With r2SCAN+U, we obtain for TiTaO₄ (titanium tantalum oxide) [I4₁md] a highest phonon frequency of 849 cm-1, a mean phonon frequency of 371 cm-1, a Debye temperature of the mean phonon frequency of 711 K, a widest phonon gap of 29 cm-1, a zero point energy of 68.9 meV/atom and an isochoric specific heat at 298 K of 0.385 J/(g K). With DFT-r2SCAN, we obtain for ZnAlON [Pca2₁] a highest phonon frequency of 847 cm-1, a highest longitudinal phonon frequency at gamma of 847 cm-1, a mean phonon frequency of 427 cm-1, a Debye temperature of the mean phonon frequency of 819 K, a widest phonon gap of 59 cm-1 and a zero point energy of 79.4 meV/atom. With DFT-r2SCAN, we obtain for CsReF₆ (cesium rhenium fluoride) [R-3] a highest phonon frequency of 688 cm-1, a mean phonon frequency of 252 cm-1, a Debye temperature of the mean phonon frequency of 483 K, a widest phonon gap of 255 cm-1, a zero point energy of 46.8 meV/atom and an isochoric specific heat at 298 K of 0.388 J/(g K). With DFT-r2SCAN, we obtain for Bi₂GeO₅ [Cmc2₁] a highest phonon frequency of 864 cm-1, a highest longitudinal phonon frequency at gamma of 861 cm-1, a mean phonon frequency of 314 cm-1, a Debye temperature of the mean phonon frequency of 603 K, a widest phonon gap of 139 cm-1 and a zero point energy of 58.4 meV/atom. With r2SCAN+rVV10, we obtain for SnSO₄ [P-1] a highest phonon frequency of 1230 cm-1, a highest longitudinal phonon frequency at gamma of 1230 cm-1, a mean phonon frequency of 454 cm-1, a Debye temperature of the mean phonon frequency of 870 K, a widest phonon gap of 319 cm-1 and a zero point energy of 84.3 meV/atom. Calculations on Na₈HfSb₄ (sodium hafnium antimonide) [Fd-3m] with r2SCAN+rVV10 yield a highest phonon frequency of 216 cm-1, a highest longitudinal phonon frequency at gamma of 216 cm-1, a mean phonon frequency of 122 cm-1, a Debye temperature of the mean phonon frequency of 234 K, a widest phonon gap of 9 cm-1 and a zero point energy of 22.6 meV/atom. Calculations on Ti6CO2 [P-31m] with DFT-r2SCAN yield a highest phonon frequency of 639 cm-1, a mean phonon frequency of 317 cm-1, a Debye temperature of the mean phonon frequency of 608 K, a widest phonon gap of 95 cm-1, a zero point energy of 58.9 meV/atom and an isochoric specific heat at 298 K of 0.549 J/(g K). With DFT-r2SCAN, we obtain for Ti₃O₃N₂ [Cmc2₁] a highest phonon frequency of 903 cm-1, a highest longitudinal phonon frequency at gamma of 903 cm-1, a mean phonon frequency of 406 cm-1, a Debye temperature of the mean phonon frequency of 780 K, a widest phonon gap of 0 cm-1 and a zero point energy of 75.6 meV/atom. With r2SCAN+U, we obtain for In3CrO6 [R-3] a highest phonon frequency of 671 cm-1, a mean phonon frequency of 350 cm-1, a Debye temperature of the mean phonon frequency of 671 K, a widest phonon gap of 14 cm-1, a zero point energy of 65.1 meV/atom and an isochoric specific heat at 298 K of 0.392 J/(g K). Calculations on half-Heusler HfCoAs with DFT-r2SCAN yield a highest phonon frequency of 300 cm-1, a highest longitudinal phonon frequency at gamma of 300 cm-1, a mean phonon frequency of 190 cm-1, a Debye temperature of the mean phonon frequency of 365 K, a widest phonon gap of 20 cm-1 and a zero point energy of 35.3 meV/atom. With r2SCAN+rVV10, we obtain for Rb₄In₂S₅ (rubidium indium sulfide) [P-1] a highest phonon frequency of 367 cm-1, a highest longitudinal phonon frequency at gamma of 367 cm-1, a mean phonon frequency of 140 cm-1, a Debye temperature of the mean phonon frequency of 269 K, a widest phonon gap of 55 cm-1 and a zero point energy of 26.1 meV/atom. Experiment gives ZnTe (F-43m) a Debye temperature of 223.2 K (0 K value from elastic constants). Experiment gives ZnTe (ZnS structure, F-43m) a zone-centre LO phonon of 206 cm⁻¹ (infrared reflectivity oscillator fit). Calculations on hexagonal ZnTe [P6₃mc] with r2SCAN+rVV10 yield a highest phonon frequency of 209 cm-1, a highest longitudinal phonon frequency at gamma of 209 cm-1, a mean phonon frequency of 129 cm-1, a Debye temperature of the mean phonon frequency of 247 K, a widest phonon gap of 23 cm-1 and a zero point energy of 23.9 meV/atom. With r2SCAN+U, we obtain for HT-LiCoO₂ a highest phonon frequency of 712 cm-1, a highest longitudinal phonon frequency at gamma of 712 cm-1, a mean phonon frequency of 434 cm-1, a Debye temperature of the mean phonon frequency of 833 K, a widest phonon gap of 0 cm-1 and a zero point energy of 80.8 meV/atom. With DFT-r2SCAN, we obtain for Cr₂HfS₄ (chromium hafnium sulfide) [C2/m] a highest phonon frequency of 360 cm-1, a mean phonon frequency of 212 cm-1, a Debye temperature of the mean phonon frequency of 407 K, a widest phonon gap of 11 cm-1, a zero point energy of 39.4 meV/atom and an isochoric specific heat at 298 K of 0.386 J/(g K). With DFT-r2SCAN, we obtain for Na₃IrO₄ (sodium iridium oxide) [Cmmm] a highest phonon frequency of 686 cm-1, a highest longitudinal phonon frequency at gamma of 686 cm-1, a mean phonon frequency of 331 cm-1, a Debye temperature of the mean phonon frequency of 634 K, a widest phonon gap of 0 cm-1 and a zero point energy of 61.5 meV/atom. With r2SCAN+rVV10, we obtain for HgMnTe₂ (mercury manganese telluride) [R3m] a highest phonon frequency of 230 cm-1, a mean phonon frequency of 98 cm-1, a Debye temperature of the mean phonon frequency of 188 K, a widest phonon gap of 77 cm-1, a zero point energy of 18.2 meV/atom and an isochoric specific heat at 298 K of 0.190 J/(g K). With r2SCAN+U, we obtain for CoSnO₃ (cobalt tin oxide) [R3c] a highest phonon frequency of 696 cm-1, a mean phonon frequency of 350 cm-1, a Debye temperature of the mean phonon frequency of 672 K, a widest phonon gap of 28 cm-1, a zero point energy of 65.2 meV/atom and an isochoric specific heat at 298 K of 0.428 J/(g K). With DFT-r2SCAN, we obtain for MgCr2SnSe6 [R3] a highest phonon frequency of 275 cm-1, a highest longitudinal phonon frequency at gamma of 275 cm-1, a mean phonon frequency of 165 cm-1, a Debye temperature of the mean phonon frequency of 316 K, a widest phonon gap of 11 cm-1 and a zero point energy of 30.6 meV/atom. With DFT-r2SCAN, we obtain for Ba₂CuO₄ (barium copper oxide) [I4/mmm] (remark: may be too low, without LO-TO splitting) a highest phonon frequency of 525 cm-1. With DFT-r2SCAN, we obtain for KNaAl₂O(AsO₄)₂ [Pnma] a highest phonon frequency of 969 cm-1, a highest longitudinal phonon frequency at gamma of 969 cm-1, a mean phonon frequency of 411 cm-1, a Debye temperature of the mean phonon frequency of 788 K, a widest phonon gap of 28 cm-1 and a zero point energy of 76.4 meV/atom. With r2SCAN+rVV10, we obtain for CsGdZnSe3 [Cmcm] a highest phonon frequency of 240 cm-1, a highest longitudinal phonon frequency at gamma of 240 cm-1, a mean phonon frequency of 119 cm-1, a Debye temperature of the mean phonon frequency of 228 K, a widest phonon gap of 10 cm-1 and a zero point energy of 22.1 meV/atom. With r2SCAN+U, we obtain for Ca₂CrSbO₆ [P2₁/m] a highest phonon frequency of 766 cm-1, a mean phonon frequency of 360 cm-1, a Debye temperature of the mean phonon frequency of 691 K, a widest phonon gap of 30 cm-1, a zero point energy of 67.0 meV/atom and an isochoric specific heat at 298 K of 0.547 J/(g K). In experiments on NiSi (Pnma), the Debye temperature is 497 K (single crystal, calorimetric, T^3 term of the low-temperature specific heat). With DFT-r2SCAN, we obtain for B2 NiSi [Pm-3m] a highest phonon frequency of 376 cm-1, a mean phonon frequency of 208 cm-1, a Debye temperature of the mean phonon frequency of 400 K, a widest phonon gap of 62 cm-1, a zero point energy of 38.7 meV/atom and an isochoric specific heat at 298 K of 0.522 J/(g K). With r2SCAN+U, we obtain for Ni₂Mn₃O₈ (nickel manganese oxide) [C2/m] a highest phonon frequency of 736 cm-1, a highest longitudinal phonon frequency at gamma of 723 cm-1, a mean phonon frequency of 418 cm-1, a Debye temperature of the mean phonon frequency of 802 K, a widest phonon gap of 0 cm-1 and a zero point energy of 77.8 meV/atom.